| Compound | Space group | System | observed | Theory | Result |
|---|---|---|---|---|---|
| Zr2Ba3S7 | I4/mmm, #139 | - | - | r²SCAN+rVV10 | min. optical phonon freq. 37 cm⁻¹; highest phonon frequency at Γ with the non-analytical term correction 433 cm⁻¹ |
| Pd2NiZr | P4/mmm, #123 | - | - | phonons alone in r²SCAN, at 300 K | electron mean free path λ at room temperature (r2SCAN) 38.9 nm |
| Li4TiCuP3 | Imm2 | - | - | r²SCAN+rVV10 | formation energy -0.78 eV/atom |
| GaH2Br5 | P1, #1 | - | - | r²SCAN+D4 | formation energy -0.58 eV/atom |
| RbNaSn2O3 | R32 | - | - | HSE06 hybrid DFT | calculated E_g (direct) 2.44 eV; density 4.38 g/cm^3; formation energy ΔE_cp relative to the most competing phases 46 meV atom⁻¹ |
| ScLaSiH | I4/mmm, #139 | - | - | r2SCAN meta-GGA | average volume per atom 19.7 Å³/atom |
| KNO3 (potassium nitrate) | C2/c, #15 | - | - | r2SCAN meta-GGA | high-frequency dielectric constant ε_∞ 2.07; lowest zone-centre optical mode frequency 41 cm⁻¹; highest phonon frequency at Γ with the non-analytical term correction 1485 cm⁻¹ |
| AlGa3Sb4 | I-42m, #121 | - | - | r²SCAN+rVV10 | calculated Kane parameter E_p for the transition across the lowest direct bandgap 14.07 eV |
| Cu4K3Se4 | C2/m, #12 | wavelength: 633, thickness: 10 | - | r2SCAN meta-GGA | lowest principal plasma energy 0.12 eV; photon-energy span of the optically clear window above the lowest-lying plasmon mode 0.09 eV; reflectance at 633 nm 17 %; LSPR quality factor −ε′/ε″ (λ = 633 nm) 0.00; color coordinate L* 50; CIE a* -2 |
| Al2Tc3MoB4 | Amm2, #38 | - | - | r2SCAN meta-GGA | calculated band-gap energy 0.00 eV |
| SnRb2Br4 | Cmce, #64 | - | - | r²SCAN+rVV10 | effective mass of electrons 0.34 m0 |
| TiMn2S6 | P-3m1, #164 | - | - | HSE06 hybrid DFT | calculated E_g (direct) 0.98 eV |
| RhThP | I41md, #109 | - | - | r2SCAN meta-GGA | formation energy -1.44 eV/atom |
| ScLiRb2F6 | P4/mmm, #123 | - | - | r2SCAN meta-GGA | calculated band-gap energy 5.45 eV |
| CdTiB2O6 | R-3, #148 | - | - | r²SCAN+rVV10 | formation energy -2.63 eV/atom |
| AuI | P-6m2 | - | AuI (P42/ncm): volume 32.48 Å³/atom (diffraction) | r2SCAN meta-GGA | average volume per atom 40.2 Å³/atom |
| LuBiS2I2 | Pmmn | - | - | r²SCAN+D4 | density 5.60 g/cm^3; formation energy ΔE_cp relative to the most competing phases 47 meV atom⁻¹ |
| YNiO3 (yttrium nickelate) | R-3, #148 | - | - | r²SCAN+U | total magnetic moment per atom 0.20 Bohr magnetons per atom |
| Li2SeCl6 | P312, #149 | - | - | DFT-LDA | 1/α at 30.4 nm (TDDFT) 306.3 nm; 1/α at 58.4 nm (TDDFT) 10.4 nm; TD-DFT reflectivity R at λ = 30.4 nm 0.34 %; TD-DFT reflectivity R at λ = 58.4 nm 11.0 %; ratio of the absorption depth at 30.4 nm to that at 58.4 nm 29.5 |
| Sb5Te4 | P-3m1, #164 | - | - | r2SCAN meta-GGA | formation energy -0.03 eV/atom |
| PtTa | P4/mmm, #123 | - | - | DFT (PBEsol) | average volume per atom 15.9 Å³/atom |
| ZnThN2 | R-3m | - | - | HSE06 hybrid DFT | calculated E_g (direct) 3.14 eV |
| BaLi2GeO4 | P3121, #152 | - | - | r²SCAN, static, by perturbation theory | maximum static SHG coefficient for parallel polarizations 0.58 pm/V; static Kurtz–Perry effective NLO coefficient d_KP 0.40 pm/V |
| KLiZnN12 | I222, #23 | - | - | HSE06 hybrid DFT | calculated E_g (direct) 5.17 eV |
| ε-FeSi-type nickel monosilicide | - | - | NiSi (Pnma): highest zone-centre phonon 398 cm⁻¹ (film, Raman scattering at room temperature) | r2SCAN meta-GGA | frequency of the highest optical mode at q = 0 neglecting LO–TO splitting 389 cm⁻¹; min. optical phonon freq. 122 cm⁻¹; RMS phonon frequency 250 cm⁻¹ |
| Sc3CSb | Pm-3m, #221 | - | - | r2SCAN meta-GGA | total magnetic moment per atom 0.00 Bohr magnetons per atom |
| CaSeO4 (calcium selenate) | I41/a, #88 | - | density 3.93 g/cm³ (tetragonal) | r2SCAN meta-GGA | density 4.09 g/cm^3; formation energy ΔE_cp relative to the most competing phases -111 meV atom⁻¹; cohesive energy (E_coh) 4.48 eV/atom |
| Na2PbCl6 (sodium hexachloroplumbate) | P312, #149 | - | - | HSE06 hybrid DFT | calculated E_g (direct) 2.55 eV |
| CuKI2 | I4/mcm, #140 | - | - | r²SCAN+rVV10 | static ε_r 6.8 |
| SO2Cl2 (sulfuryl chloride) | Fdd2, #43 | element: O | - | the Bethe-Salpeter equation for an X-ray absorption spectrum (on r²SCAN's bands) | Bethe–Salpeter O 1s photoabsorption cross section at the lowest-energy peak 1.624 Mb |
| ThCa2SiN4 | I-42d, #122 | - | - | r2SCAN meta-GGA | average volume per atom 13.5 Å³/atom |
| HfLiON | Pmmn, #59 | - | - | r²SCAN+D4 | total magnetic moment per atom 0.00 Bohr magnetons per atom |